Computed values

PBE0 gives zinc-blende CdS [F-43m] (at 0.5 GPa) a calculated minimum direct band gap of 2.899 eV. In the lab, CdS (F-43m) at ambient pressure shows a band gap of 2.5 eV.
GLLB-SC gives wurtzite zinc(II) oxide ((0001) plane strained biaxially by +3.6%, remaining dimensions unchanged) a calculated minimum direct band gap of 2.246 eV. Experiment gives unstrained ZnO (wurtzite, P63mc) a band gap of 3.37 eV.
DFT (PBEsol) predicts that Al2PSb [P3m1] (-4.5% biaxial strain in the (0001) plane, other dimensions held) (remark: doubtful: the gap is so narrow that the bands may be crossed or inverted) has a calculated minimum direct band gap of 0.464 eV.
DFT (PBE) gives rutile germania [#136] a calculated minimum direct band gap of 1.208 eV. When it is measured, the band gap is 4.6 eV (rutile, single crystal, spectroscopic ellipsometry).